Mn₅FeSn₂ in Amm2, orthorhombic, +1.2% (010) biaxial strain by PBE => net magnetization 1.3 μB per atom
BeZnSe2 in R3m by HSE06@PBE => calculated lowest direct bandgap 3.408 eV
LaPrCl₆ in P-6, hexagonal, +2.4% biaxial strain in (0001), no Poisson relaxation by r²SCAN => net magnetization 0.2 μB per atom
ZrTa₂N₃ in P-3m1, trigonal by PBEsol => volume 11 Å3/atom
ordered Ca₀.₅Sr₀.₅SnO₃ in Fm-3m, cubic by PBE => formation energy from the elements -2.1 eV/atom
BaEuAl8 in Cmmm by PBE => formation energy from the elements -0.3 eV/atom
hcp lead in P6₃/mmc, hexagonal by LDA => volume 29 Å3/atom; vs observed: volume = 29.31 Å³/atom (diffraction)
Nb₂CSi in Pmmn, orthorhombic, P = 12 GPa by r²SCAN => lattice parameter a 3.072 Å, unit-cell parameter b 4.710 Å, unit cell dimension c 7.439 Å, theoretical density 6.971 g/cm³, average nearest-neighbor distance 2.217 Å, shortest C–neighbor distance in the first coordination shell 2.098 Å